DFT results

[r2SCAN meta-GGA] AlBe₂F₇ in R3̄: volume per atom = 12.5 Å3/atom
[r2SCAN meta-GGA] V6WRe in Pm-3: volume per atom = 13.9 Å3/atom
[r2SCAN meta-GGA] LiNpO₃ in Cmcm: volume per atom = 11.8 Å3/atom
[r2SCAN+U] manganese(II) chromate in P1: volume per atom = 9.6 Å3/atom [lab value: MnCrO4 (Cmcm): volume 12.84 Å³/atom (298 K, diffraction)]
[r2SCAN+U+rVV10] Cl₆CuMn₂ in C2/m: volume per atom = 20.7 Å3/atom
[r2SCAN+rVV10] Cu₂Se₄SnTl₂ in Ibam: volume per atom = 24.8 Å3/atom
[r2SCAN meta-GGA] NiNpSi₂ in Cmcm: volume per atom = 16.5 Å3/atom
[r2SCAN meta-GGA] copper germanium sulphide in P3₁: volume per atom = 18.3 Å3/atom